Lu2Y3V2O12 (C2/m, #12) by PBE+U -> a-axis length 12.15 angstrom, b-axis length 5.738 angstrom, lattice constant c 7.261 angstrom, lattice parameter β (conventional cell) 107.9 degrees
Ta3VSe10 (Cm), +2% biaxial strain in the (001) plane by DFT-PBEsol -> a-axis length 12.54 angstrom, b-axis length 6.720 angstrom, lattice constant c 10.84 angstrom, theoretical density 5.724 g/cm^3, avg. NN distance rNN 2.398 angstrom, shortest Se nearest-neighbour distance 2.321 angstrom
GeSi2O6 (C2), +0.5% uniaxial strain along [010] by DFT-PBE -> a-axis length 8.802 angstrom, b-axis length 5.029 angstrom, lattice constant c 5.572 angstrom, theoretical density 3.027 g/cm^3, avg. NN distance rNN 1.645 angstrom, shortest O nearest-neighbour distance 1.627 angstrom
Sb2OSe2 (P4/nmm) by PBE+D3(BJ) -> a-axis length 3.939 angstrom, lattice constant c 14.04 angstrom, theoretical density 6.361 g/cm^3, avg. NN distance rNN 2.512 angstrom
Hf2AuCuSi4 (P-4m2, #115), +0.8% biaxial strain parallel to (110) by DFT-PBEsol -> a-axis length 3.718 angstrom, lattice constant c 9.106 angstrom, theoretical density 9.627 g/cm^3, avg. NN distance rNN 2.606 angstrom, shortest Hf nearest-neighbour distance 2.715 angstrom, longest Hf bond length in the first coordination shell 3.097 angstrom
Bi2O2Se (bismuth oxyselenide) (I4/mmm, #139), under 1.5 GPa pressure by DFT-PBE -> a-axis length 3.907 angstrom, lattice constant c 12.29 angstrom, theoretical density 9.362 g/cm^3, avg. NN distance rNN 2.526 angstrom, shortest Se nearest-neighbour distance 3.295 angstrom, longest Se bond length in the first coordination shell 3.907 angstrom; vs experiment: Bi2O2Se (I4/mmm) at ambient pressure: a = 3.891, c = 12.21 Å (quoted from Boller 1973)
ordered TiSi0.5Ge0.5 (Pmmm, #47), under 5 GPa pressure by DFT-PBE -> a-axis length 3.631 angstrom, b-axis length 3.771 angstrom, lattice constant c 4.337 angstrom, theoretical density 5.492 g/cm^3, avg. NN distance rNN 2.618 angstrom, shortest Si nearest-neighbour distance 2.618 angstrom
SnPBr (P3m1), at 2 GPa by r2SCAN+rVV10 -> a-axis length 3.840 angstrom, lattice constant c 5.928 angstrom, theoretical density 5.037 g/cm^3, avg. NN distance rNN 2.665 angstrom, shortest P nearest-neighbour distance 2.506 angstrom, longest P bond length in the first coordination shell 2.506 angstrom